Si<sub>5</sub>GeP<sub>8</sub> (space group Cc, #9)
functional: HSE06@PBE
calculated band gap: 1.2 eV

sodium bismuth disulfide (space group Fddd, #70)
functional: HSE06@PBE
calculated band gap: 1.2 eV
measured: NaBiS2 (alloy, Fm-3m): band gap = 1.4 eV (nanostructure, optical absorption)

InGaSc2N4 (space group P3m1), P3m1 order with 10% unlike pairs
functional: HSE06
calculated band gap: 2.4 eV

BiFeO3 (space group R3c), -1% biaxial strain in the (10-10) plane
functional: r²SCAN
calculated band gap: 0.0 eV